Na2Po in Fm-3m / r2SCAN+rVV10 / cell volume per atom: 34.0 Å³ per atom
orthorhombic BrIrSe in Pnma / r2SCAN+rVV10 / formation energy from the elements: -0.26 eV per atom
tetragonal AgN2P in I-42d / r2SCAN+rVV10 / cell volume per atom: 10.9 Å³ per atom
orthorhombic BaLaMgScTe5 in Cmc21 / r2SCAN meta-GGA / formation energy from the elements: -1.62 eV per atom
hexagonal europium(II) chloride fluoride in P-62m / r2SCAN meta-GGA (remark: the magnetic order is undecided) / largest atomic magnetic moment: 6.85 Bohr magnetons / magnetization: 1.43 T / FM stabilisation energy against the most favourable competing order: 1 meV per magnetic atom
ZrWSi in Pnma / DFT (PBE) / cell volume per atom: 17.0 Å³ per atom
As4TeSe5 in Cm / r2SCAN+rVV10 / cell volume per atom: 28.5 Å³ per atom
cubic diantimony trioxide in F-43m / DFT (PBE) / total magnetic moment per atom: 0.00 μB per atom
monoclinic potassium trifluorochromate(II) / r2SCAN meta-GGA / crystal density: 3.40 g/cm³ / cohesive energy (E_coh): 4.27 eV per atom
tetragonal F4H2O2Sr3 in I4/mmm / r2SCAN+rVV10 / calculated smallest valence-to-conduction band separation at the same k-point: 5.99 eV
cubic cerium dialuminide in Fd-3m / r2SCAN meta-GGA / largest atomic magnetic moment: 0.94 Bohr magnetons / magnitude of the spin polarization at the Fermi level: 39 %; vs measured: ordered moment 0.89 μB (for Ce, maximum value in modulated-moment structure)
monoclinic Cl5Gd3O2 in P21/m / r2SCAN+rVV10 / crystal density: 5.73 g/cm³ / energy relative to competing phases: 50 meV/atom / cohesive energy (E_coh): 5.62 eV per atom
tetragonal intermetallic Na5TlGa4 in I41/a / r2SCAN meta-GGA / total magnetic moment per atom: 0.00 μB per atom
tetragonal silver magnesium aluminum fluoride (AgMgAlF6) in P4/nmm / r2SCAN meta-GGA / calculated smallest valence-to-conduction band separation at the same k-point: 3.45 eV
orthorhombic LiO4SbZn in Imma / r2SCAN meta-GGA / crystal density: 5.34 g/cm³ / energy relative to competing phases: 37 meV/atom / cohesive energy (E_coh): 4.18 eV per atom
hexagonal intermetallic Hf4In3 in P6/mmm / r2SCAN meta-GGA / total magnetic moment per atom: 0.00 μB per atom
orthorhombic manganese cobalt boride (MnCo2B) in Pnma, transition: Curie / PBE disordered spins, mean field / TC^MFA (disordered spins): 530 K
tetragonal cesium thallium oxide (CsTlO2) in I-42d / HSE06+D3 / calculated smallest valence-to-conduction band separation at the same k-point: 1.89 eV / crystal density: 7.31 g/cm³ / energy relative to competing phases: -19 meV/atom
orthorhombic sodium trithiophosphate in Cmc21 / r2SCAN meta-GGA / crystal density: 2.17 g/cm³ / energy relative to competing phases: -11 meV/atom / cohesive energy (E_coh): 3.70 eV per atom
CsCu3O4 in P4/mmm / r2SCAN meta-GGA / formation energy from the elements: -0.91 eV per atom
CsTaBr6 in C2/c / HSEsol / formation energy from the elements: -1.32 eV per atom
rhombohedral copper telluride (Cu5Te2) in R-3m / rev-vdW-DF2 / crystal density: 7.78 g/cm³ / energy relative to competing phases: 17 meV/atom / density of states at the Fermi level: 0.39 per eV per atom
rhombohedral nickel manganese technetium oxide (NiMnTc2O6) in R3 / r2SCAN meta-GGA / crystal density: 6.26 g/cm³ / energy relative to competing phases: 23 meV/atom / cohesive energy (E_coh): 5.36 eV per atom
orthorhombic manganese thorium fluoride (MnThF6) in Cmmm / r2SCAN meta-GGA / crystal density: 6.93 g/cm³ / energy relative to competing phases: 56 meV/atom / cohesive energy (E_coh): 5.61 eV per atom
hexagonal dipotassium ditelluride in P-62m / r2SCAN+rVV10 / cell volume per atom: 41.9 Å³ per atom; vs measured: volume 43.66 Å³/atom (diffraction)
trigonal sodium hexafluorophosphate in P-31c / r2SCAN meta-GGA / rigidity modulus: 10 GPa / Young's modulus (Y): 25 GPa
hexagonal intermetallic UCuSn in P63/mmc / DFT (PBE) / total magnetic moment per atom: 0.92 μB per atom
tetragonal strontium samarium zirconium fluoride (Sr3Sm2Zr4F28) in I-42m / PBE0 (remark: 4f levels left out) / calculated VBM–CBM gap: 9.15 eV
orthorhombic intermetallic HfZn2Ga2 in Cmmm / DFT (PBE) / total magnetic moment per atom: 0.00 μB per atom
γ-FeH2Ti in Cmmm, non-spin-polarized / DFT (PBE) / bulk modulus B: 195 GPa
cotunnite-type SnCl2 in Pnma / HSE06 hybrid DFT / calculated smallest valence-to-conduction band separation at the same k-point: 4.22 eV / calculated band gap in the presence of spin-orbit coupling: 3.88 eV; vs measured: band gap 3.9 eV, band gap 3.9 eV (300 K, diffuse reflectance)
hexagonal germanium monoarsenide in P63mc / HSE06 hybrid DFT / calculated VBM–CBM gap: 0.05 eV; vs measured: GeAs (monoclinic layered, C2/m): band gap 0.8 eV (single crystal, 77 K, scanning tunnelling spectroscopy)